GLLB-SC predicts that trigonal ordered ZrS1.5Se0.5 in P3m1 has an electron effective mass of 0.63 m_e.
DFT (PBE) predicts that monoclinic Bi2InTlF8 in Cm (+0.5% [100] uniaxial strain) has an energy relative to the unstrained cell of -0.010 meV/atom and a uniaxial stress, positive in tension of 0.181 GPa.
GFN1-xTB (tight binding) gives orthorhombic InGa2P2As in Imm2 (-0.8% [100] uniaxial strain) an energy relative to the unstrained cell of 0.438 meV/atom and a uniaxial stress, positive in tension of -0.729 GPa.
DFT (PBE) predicts that orthorhombic magnesium silicon nitride in Pna21 (+2% [100] uniaxial strain) has a lattice constant a of 5.415 Å, a lattice constant b of 6.441 Å, a lattice constant c of 5.018 Å, a density of 3.051 g/cm³, a mean distance to the nearest neighbour of 1.839 Å and a shortest distance from N to its first shell of neighbours of 1.745 Å. In the lab, MgSiN2 (Pna21) shows a = 5.272, b = 6.473, c = 4.986 Å (300 K, time-of-flight neutron powder diffraction, on the paper's own axes). In the lab, unstrained MgSiN2 (Pna21) shows a density of 3.12 g/cm³ (X-ray density, X-ray powder diffraction).